Calculations on trigonal GaO3Si [P-31m, trigonal] with PBEsol yield an atomic volume of 11 Å³ per atom. With rVV10, we obtain for beta-oxalic acid (C2H2O4) an atomic volume of 9 Å³ per atom. In experiments on C2H2O4 (P21/c), the volume is 9.57 Å³/atom (156 K, diffraction). Calculations on monoclinic Cd4Mg2S3Se3 [Cm, monoclinic] with HISS yield an atomic volume of 21 Å³ per atom. With MACE-MPA-0 (machine-learned potential), we obtain for hexagonal AlAuN2Zr4 [P-6m2, hexagonal] an atomic volume of 17 Å³ per atom. Calculations on CsLaS2 [R-3m] with r²SCAN yield an atomic volume of 33 Å³ per atom. With r²SCAN, we obtain for CuAgGeS2Te [Cm] (-1.5% biaxial strain in the (010) plane) an atomic volume of 23 Å³ per atom. Calculations on trigonal C5NbSi3Ta [P3m1, trigonal] (at 3 GPa) with r²SCAN+SOC yield an atomic volume of 12 Å³ per atom. Calculations on Zr3SnO [Pm-3m] with HSE06 yield an atomic volume of 18 Å³ per atom. Calculations on trigonal Al5As3GaN3 [P3m1, trigonal] with r²SCAN+SOC yield an atomic volume of 16 Å³ per atom. Calculations on CoPS [Pmn21] with MS-PBEl yield an atomic volume of 13 Å³ per atom. Calculations on Cs2CaClI3 [Immm] with r²SCAN yield an atomic volume of 47 Å³ per atom. With MACE-MPA-0 (machine-learned potential), we obtain for monoclinic HgSSeZn [Cc, monoclinic] (-1.2% uniaxial strain along [010]) an atomic volume of 25 Å³ per atom. With r²SCAN+D3(BJ)-ATM, we obtain for monoclinic LuNbO4 [P2/c, monoclinic] an atomic volume of 12 Å³ per atom. Calculations on Au4Sn [I4/m] with HSE06 yield an atomic volume of 19 Å³ per atom. Calculations on cubic AlInLaY [F-43m, cubic] with r²SCAN-L yield an atomic volume of 27 Å³ per atom. With HSE03, we obtain for orthorhombic Ge3SiTa4Ti4 [Amm2, orthorhombic] (-2.4% biaxial strain in the (100) plane) an atomic volume of 16 Å³ per atom. With PET-OMat-S (machine-learned potential), we obtain for ZrTi [P-3m1] (4 + 4 superlattice) an atomic volume of 20 Å³ per atom. With r²SCAN, we obtain for LaYSc2Au4Ga4 [C2/m] an atomic volume of 20 Å³ per atom. Calculations on trigonal Bi4S3Sb2 [P-3m1, trigonal] with r²SCAN+D3(BJ) yield an atomic volume of 28 Å³ per atom. With PET-OMAD-S (machine-learned potential), we obtain for Cu3Au-type Ni3Sn (+0.8% uniaxial strain along [001]) an atomic volume of 12 Å³ per atom. Measurements on unstrained Ni3Sn (Pm-3m) find a volume of 13.03 Å³/atom (diffraction). Calculations on rhombohedral BiCl6InLi2 [R-3, rhombohedral] with r²SCAN yield an atomic volume of 29 Å³ per atom. Calculations on rhombohedral AsBe3H3Sb2Sr3 [R3, rhombohedral] with HISS+SOC yield an atomic volume of 18 Å³ per atom. Calculations on BeZn2Te3 [Imm2] with r²SCAN yield an atomic volume of 26 Å³ per atom. With r²SCAN, we obtain for tetragonal AlCuSnTe4 [I-4, tetragonal] an atomic volume of 32 Å³ per atom.